Calculated properties

Task: estimate the GGA-PBEsol result for trigonal In4AlBP6 (space group P3m1, #156).
Answer: ΔHf -0.07 eV atom⁻¹

Q: What does GGA-PBEsol give for monoclinic SnPbGe2P2As2 (space group Cm, #8)?
A: The cell volume per atom is 21.3 A^3/atom.

Task: estimate the GGA-PBE result for orthorhombic Hf3N2O3 (space group Cmcm, #63) (under an applied pressure of 4 GPa).
Answer: lattice parameter a 4.022 Å, unit-cell parameter b 10.46 Å, lattice constant c 10.48 Å, density ρ 9.210 g/cc, mean nearest-neighbor separation 2.079 Å and shortest Hf–neighbor distance in the first coordination shell 2.057 Å

Measurements on unstrained Sn (I41/amd) find a volume of 27.06 Å³/atom (298 K, diffraction).
Task: estimate the GGA-PBEsol result for white tin (Sn) (-1.6% strain applied along the [110] axis).
Answer: cell volume per atom 27.2 A^3/atom